{"formula": "PtSeS", "sg": "C2/m", "xc": "r²SCAN+rVV10", "mean atomic volume [A^3/atom]": 20}
{"formula": "Ag₃Na₃Sb₂", "sg": "P3̄m1", "xc": "DFT-PBE", "mean atomic volume [A^3/atom]": 32}
{"formula": "GaGeSr₆", "sg": "Amm2", "xc": "linear response in PBEsol", "λep": 0.38}
{"formula": "Cl₂O₂W", "sg": "Fmm2", "xc": "r²SCAN+D4", "calculated bandgap [eV]": 2.8, "measured": "Cl2O2W (Cc): band gap 2.8 eV (UV-vis diffuse reflectance)"}